C4F6 (space group R-3m), at 3 GPa by HSE06+D3 → change in volume -17.07 %
TaMo3S7Se (space group #8) by optB88-vdW (remark: doubtful: it includes the strain energy of another functional's geometry) → energy of formation -1.11 eV/atom
A-site-ordered perovskite SrCu3Sn4O12 by revTPSS (remark: doubtful: it includes the strain energy of another functional's geometry) → energy of formation -1.53 eV/atom
ScIrCoB2 (space group #119) by r²SCAN → density of states within about 0.2 eV of the Fermi level 0.413 states/eV per atom, shear modulus (Hill average) 127.1 GPa, Young's modulus (Hill average) 316.2 GPa, elastic constant C11 366.8 GPa, elastic constant C12 167.5 GPa, elastic constant C13 124.7 GPa
RuF2Cl2 (space group Cmmm), on the lattice of RuF2Br2 by r2SCAN+rVV10 → bulk modulus 10 GPa
Au2Al (space group #15) by PET-OMAD-S (machine-learned potential) → energy of formation -0.32 eV/atom; vs expt.: Au2Al (γ): formation enthalpy = -104.7 kJ/mol
CdSc2SnO6 (space group #146), -0.5% uniaxial strain along [0001] by GLLB-SC → theoretical band gap 4.95 eV
C10H22MgN4O16P4 (space group #2), at 8 GPa by PET-OMAD-S+D3(BJ) (machine-learned potential) → volume 7.3 Å³/atom; vs expt.: C10H22MgN4O16P4 (P-1) at ambient pressure: volume = 9.42 Å³/atom (294 K, diffraction)
Cu2Al5 (space group #166), -0.8% biaxial strain in the (0001) plane by SevenNet-l3i5 (machine-learned potential) → energy relative to the unstrained cell 0.779 meV/atom, mean in-plane stress, positive in tension -1.099 GPa
B4NP2As (space group #25) by r2SCAN+D3(BJ) → longest distance from P to its first shell of neighbours 2.012 Å
Hg7Se5Te2 (space group R3m), -1.5% biaxial strain in the (0001) plane by Stillinger-Weber (force field) → energy relative to the unstrained cell 3.142 meV/atom, mean in-plane stress, positive in tension -1.129 GPa
NbPd (space group #129) by HSE06 → theoretical band gap 0.00 eV
Nb2Cu3Al (space group #194) by PBEsol → volume 13.8 Å³/atom
Ag4Cu3Al (space group #139), +1.2% uniaxial strain along [001] by LDA → density of states within about 0.2 eV of the Fermi level 0.287 states/eV per atom
Zr4TaC3N2 (space group #166) by r²SCAN → theoretical band gap 0.00 eV
CaMnSb2 (space group #129) by r²SCAN → largest spin moment on one atom 4.080 μB
TiCo2Si6 (space group #164), -3% biaxial strain in the (11-20) plane by PBEsol → density of states within about 0.2 eV of the Fermi level 0.364 states/eV per atom, energy relative to the unstrained cell 22.95 meV/atom, mean in-plane stress, positive in tension -8.861 GPa
SrRh2SiGe (space group #42), Fmm2 order by SG4 (remark: doubtful: it includes the strain energy of another functional's geometry) → energy of formation -0.88 eV/atom
BaGe2As2 (space group #105), +3% shear strain between [001] and [100] by r²SCAN → energy relative to the unstrained cell 2.394 meV/atom, shear stress 0.943 GPa
La3YAu4Si4 (space group #12) by PET-OMat-S (machine-learned potential) (remark: without LO-TO splitting) → top optical phonon 313 cm-1
SrAl2SnO6 (space group P4/mmm) by rigid-ion Morse (force field) → elastic constant C44 109.4 GPa, Poisson's ratio (Hill average) 0.335
Sr3Cr2O8 (space group #166), +1.5% uniaxial strain along [0001] by HSE06 → theoretical band gap 0.00 eV
C18H4Cl4As4S4 (space group #2), -3% uniaxial strain along [001] by r2SCAN+D3(BJ) (remark: doubtful) → hole mass (harmonic mean over directions) 2.421 m_e
BaSrTa2O6 (space group #123) by MACE-MPA-0 (machine-learned potential) → energy of formation -3.00 eV/atom